Formula & Space group & System & Theory & Remark & Result & experiment \\
\hline
SnSi7 & P-4m2 & - & GW (G₀W₀@PBE) & - & calculated electronic band gap 0.75 eV & - \\
ZrWO₅ & I4mm & - & r2SCAN & - & V/N 19.6 Å³ per atom & - \\
cubic perovskite BiAlO₃ & - & - & HSE06 & - & calculated electronic band gap 2.82 eV & - \\
BiSbTe3 & R3m & -2.25% biaxial strain in the (0001) plane & PBE+D3(BJ) & without LO-TO splitting & highest Γ-point phonon frequency 166 cm^-1 & unstrained BiSbTe3 (alloy, R-3m): highest zone-centre phonon = 155.5 cm⁻¹ (Raman) \\